DFT results

formula & symmetry & system & experiment & method & remark & result \\
\hline
fluorite-type strontium dichloride & - & - & a = 7 Å (cubic) & SCAN & - & lattice parameter a 6.942 Å \\
delta-yttrium(II) hydride & Fm$\bar{3}$m & - & formation enthalpy = -228 kJ/mol & BEEF-vdW & - & formation energy -0.66 eV per atom \\
Na2B8O13 & P21/c & - & volume = 10.60 Å³/atom (diffraction) & r2SCAN+D4 & - & mean atomic volume 10.2 Å³ per atom \\
hexagonal LaBr3 & P63/m & - & a = 7.97, c = 4.51 Å (Y(OH)3 type) & optB88-vdW & - & lattice parameter a 7.968 Å; unit-cell edge length c 4.532 Å \\
sodium indate (NaInO$_{2}$) & R$\bar{3}$m & - & - & revTPSS & - & mean atomic volume 12.6 Å³ per atom \\
BiAgP$_{2}$Se$_{6}$ & R$\bar{3}$ & - & - & rev-vdW-DF2 & - & formation energy -0.16 eV per atom \\
gamma-CuI & F-43m & - & zone-centre TO phonon = 128 cm⁻¹ (zinc blende, 190 K, Raman) & BLYP & - & TO(Γ) frequency 96.5 cm⁻¹ \\
Heusler GaMnRu$_{2}$ & Fm$\bar{3}$m & - & - & PBE0 & - & mean atomic volume 13.4 Å³ per atom \\
hexagonal cupric sulfide & - & - & CuS (hexagonal covellite, P63/mmc): highest zone-centre phonon = 471 cm⁻¹ (film, Raman spectroscopy) & vdW-DF2 & without LO-TO splitting & maximum zone-center phonon frequency (no LO-TO splitting) 376 cm⁻¹ \\
lithium trihydrogen selenite (Li(H$_{2}$SeO$_{3}$)(HSeO$_{3}$)) & Pc & geometry optimized with r2SCAN & optical gap = 4.9 eV (single crystal, 293 K, optical absorption edge) & mTASK & - & theoretical E$_{g}$^dir 5.93 eV \\
Ga$_{3}$Co & P4$_{2}$/mnm & - & a = 6.26, c = 6.48 Å (Ga3Co type, tP16) & revPBE+D3 & - & lattice parameter a 6.184 Å; unit-cell edge length c 6.328 Å \\
Ho$_{2}$Ba$_{3}$P$_{4}$S$_{16}$ & Pbcn & - & volume = 24.58 Å³/atom (293 K, diffraction) & r2SCAN+D4 & - & mean atomic volume 24.7 Å³ per atom \\
barium zinc oxysulfide (BaZnOS) & Cmcm & - & volume = 19.47 Å³/atom (240 K, diffraction) & revPBE+D3 & - & mean atomic volume 19.1 Å³ per atom \\
Ga$_{2}$EuSe$_{4}$ & Fddd & - & - & vdW-DF3-opt2 & - & spin moment of europium 6.80 μB \\
ferroelectric LiNbO3 & R3c & - & volume = 10.62 Å³/atom (293 K, diffraction) & vdW-DF-cx & - & mean atomic volume 10.6 Å³ per atom \\
YbKSiS$_{4}$ & P2$_{1}$ & - & a = 6.316, b = 6.557, c = 8.571 Å (single crystal, 298 K, single-crystal X-ray diffraction, on the paper's own axes) & r2SCAN & in a magnetic state that probably isn't this functional's lowest, since another run in it finds one of lower formation energy & lattice parameter a 6.463 Å; b lattice parameter 6.610 Å; unit-cell edge length c 8.580 Å; interaxial angle β 107.39 degrees \\